[r²SCAN] sodium bismuth oxide (Na3BiO4) (space group P2/c, #13), (010) surface, 13.4 Å film: calculated lowest direct band-gap energy E_dir = 1.478 eV; vs experiment: bulk Na3BiO4 (monoclinic, P2/c): band gap 2.61 eV (powder)
[GGA-PBEsol] K2LiHgF6 (space group Fm-3m): volume per atom = 14 Å³ per atom
[r²SCAN+rVV10] LiSnBr3 (space group Cmc21), sheet, 2 layers: average nearest-neighbour interatomic distance = 2.554 Å, thickness between the outermost atoms = 19.30 Å, mean interlayer d-spacing = 10.98 Å
[mBEEF] HfPt2Au intermetallic, film, in (110) orientation,, about 12 Å thick, with Ag for the outermost Au: density of electronic states g(E) within roughly 0.2 eV on either side of the Fermi level = 0.350 states/eV per atom